Calculated properties

Within PET-OMAD-S (machine-learned potential), Ta5WC6 (space group Cmmm) is found to have an average volume per atom of 10.8 Å^3/atom.
a (11$\bar{2}$0)-oriented NaKCl$_{2}$ surface (space group R$\bar{3}$m) (10.6 Å thin film) was studied in DFT-PBE, where its calculated E$_{gap}$ equals 4.29 eV.
Within PET-OMat-S+D3(BJ) (machine-learned potential), 1T-SnSe$_{2}$ is found to have an average volume per atom of 25.7 Å^3/atom. In the lab, it shows a volume of 25.64 Å³/atom (diffraction).
Within DFT-HSE06, a two-dimensional structure of BiSbSe$_{2}$Te is found to have an electron affinity (EA) of 4.73 eV.
Within MS2, a (001)-oriented ScAlO$_{3}$ perovskite surface (9.9 Å thin film) is found to have a valence band maximum below the vacuum level of 6.47 eV.
Within DFT-PBEsol, neutral V$_{\mathrm{Ag}}$ (next to 4 Ag, 4 Ni and 4 Sn) in Ag$_{3}$CuNi$_{2}$Sn$_{2}$ (space group Amm2) (32-atom simulation cell) is found to have a mean density of states in a window of roughly ±0.4 eV centred on E$_{F}$ of 0.512 states/eV per atom.
FeNiSi (space group Cmcm) was studied in PET-OMat-S (machine-learned potential) (remark: not the ground state), where its average volume per atom equals 11.0 Å^3/atom.
a (110)-oriented zincblende TaC surface (5.0 Å thin film) was studied in PW91 (remark: doubtful: it includes the strain energy of another functional's geometry), where its γ$_{surf}$ equals 2.21 J m⁻². In the lab, TaC (phase not stated) shows a mean surface energy of 1.29 J/m² (1373 K).
a (010)-oriented marcasite FeTe$_{2}$ surface (space group Pnnm) (9.4 Å thin film) was studied in DFT-PBE (remark: doubtful), where its average distance from each atom to its closest neighbor equals 2.501 Å, its slab thickness between the outermost nuclei equals 8.176 Å and its shortest interatomic distance equals 2.431 Å.
Within r²SCAN+rVV10, neutral Se$_{\mathrm{W}}$ (next to 6 Se) in WMoSe$_{2}$Te$_{2}$ (space group P3m1) (48-atom simulation cell, with respect to the elemental phases) is found to have an energy of formation of 4.18 eV.
Within DFT-PBEsol, a vanadium-for-molybdenum substitution in WMoSi$_{4}$ (space group Fddd) (substituted fraction x = 1/4) is found to have a substitutional energy of 0.13 eV.
Within PBE+D3(BJ), Sn$_{2}$SeS$_{3}$ (space group P$\bar{3}$m1) is found to have a formation energy from the elements of -0.50 eV/atom.
ilmenite-type MgSiO$_{3}$ was studied in PBE+D3 (remark: doubtful: it includes the strain energy of another functional's geometry), where its formation energy from the elements equals -2.80 eV/atom. Experiment gives it a formation enthalpy of -1486.6 kJ/mol, or -3.0815 eV/atom (ilmenite, 298.15 K).
The (111) surface plane of ceria (CeO$_{2}$) (6.3 Å thin film) was studied in RPBE, where its valence band maximum below the vacuum level equals 6.15 eV. In the lab, CeO2 (Fm-3m) shows an ionisation energy of 7.7 eV (film, (111) face, photoelectron spectroscopy).
The (100) surface of NiCuAl (space group I4mm) (4.4 Å film) was studied in DFT-PBEsol, where its average distance from each atom to its closest neighbor equals 2.436 Å, its slab thickness between the outermost nuclei equals 2.922 Å and its shortest interatomic distance equals 2.395 Å.
N$_{\mathrm{O}}$ (site 5 of 5) in TaNbO$_{5}$ (space group Pm) (substituted fraction x = 1/20) was studied in DFT-PBE, where its total spin magnetic moment of the cell equals 1.001 μ_B and its largest atomic spin magnetic moment equals 0.461 μ_B.
Within DFT-PBEsol, Cd$_{2}$Zn$_{3}$S$_{4}$Se (space group R3m) is found to have a bulk modulus B$_{0}$ of 67 GPa.
Within DFT-PBE, Sn$_{\mathrm{In}}$ (site 3 of 5) in In$_{5}$Al$_{2}$P$_{6}$As (space group Imm2) (Sn doping level: 10%) is found to have an a-axis length of 4.155 Å, a lattice constant b of 4.157 Å, a c of 41.15 Å, an average distance from the dopant site to its 4 nearest neighbors of 2.609 Å and a volumetric strain based on volume per atom of 1.034 %.
Within SevenNet-l3i5 (machine-learned potential), the (110) surface of RuCoAl2 (space group P4/mmm) (4.1 Å film) is found to have a γ$_{surf}$ of 2.15 J m⁻².
O$_{\mathrm{C}}$ in rocksalt NbC (substituted fraction x = 1/16) was studied in DFT-PBE, where its mean density of states in a window of roughly ±0.4 eV centred on E$_{F}$ equals 0.340 states/eV per atom.
Bi$_{\mathrm{Ge}}$ in MgGeP$_{2}$ (space group I$\bar{4}$2d) (substituted fraction x = 1/8) was studied in DFT-r2SCAN, where its a-axis length equals 5.782 Å, its c equals 10.83 Å, its average distance from the dopant site to its 4 nearest neighbors equals 2.671 Å and its volumetric strain based on volume per atom equals 2.916 %.
Within DFT-PBEsol, a (10$\bar{1}$0)-oriented PtTe surface (space group P6$_{3}$/mmc) (18.3 Å thin film) is found to have a γ$_{surf}$ of 0.51 J m⁻².
Cu3Au-type HfRh$_{3}$ was studied in DFT-PBE, where its mean density of states in a window of roughly ±0.2 eV centred on E$_{F}$ equals 0.905 states/eV per atom and its mean carrier speed at the Fermi energy equals 4.199 10⁵ m/s.
a (100)-oriented CaCdF$_{4}$ surface (space group C2/m) (6.2 Å thin film) was studied in HSE06@PBE, where its calculated E$_{gap}$ equals 6.52 eV.
A two-dimensional structure of Hf$_{3}$S$_{5}$Se (space group R3) (2 ML) was studied in PBE+D3(BJ), where its calculated E$_{gap}$ equals 0.98 eV. Experiment gives bulk Hf3S5Se (alloy, P-3m1) a band gap of 1.73 eV (300 K, optical absorption edge).
Within DFT (LDA), neutral Ga$_{\mathrm{P}}$ (next to 3 Ga and 1 In) in InGaP$_{2}$ (space group Pmn2$_{1}$) (biaxially strained by -2.25% in the (001) plane, supercell of 32 atoms, pure-element chemical potentials) (remark: doubtful: it includes the strain energy of another functional's geometry) is found to have an energy of formation of 2.12 eV.
a (10$\bar{1}$0)-oriented wurtzite GaP surface (6.6 Å thin film) was studied in DFT-PBE, where its electron affinity (EA) equals 3.82 eV. Measurements on GaP (F-43m) find an electron affinity of 3.8 eV.
Within PET-OMat-S (machine-learned potential), neutral V$_{\mathrm{Rb}}$ in CsRb (space group P4/mmm) (supercell size: 32 atoms, chemical potential limit: Cs-rich) (remark: doubtful: it relaxed to a cell whose proportions differ from the given one's by over 8%) is found to have an energy of formation of 0.11 eV.
Al$_{5}$InP$_{3}$As$_{3}$ (space group Pm) was studied in DFT-PBEsol, where its mean interatomic distance between indium and its 4 nearest neighbouring atoms equals 2.533 Å and its mean interatomic distance between aluminum and its 4 nearest neighbouring atoms equals 2.424 Å.
FeNiB2 (space group P21/m) was studied in DFT-PBEsol, where its mean density of states in a window of roughly ±0.4 eV centred on E$_{F}$ equals 0.484 states/eV per atom.
Within optB88-vdW, the (110) surface of fcc Ir (space group Fm-3m) (8.1 Å film) is found to have a mean density of states in a window of roughly ±0.2 eV centred on E$_{F}$ of 1.192 states/eV per atom.
Within PBE0@PBE, a (110)-oriented MgCdTe$_{2}$ surface (space group I$\bar{4}$2d) (6.9 Å thin film) is found to have a valence band maximum below the vacuum level of 6.32 eV.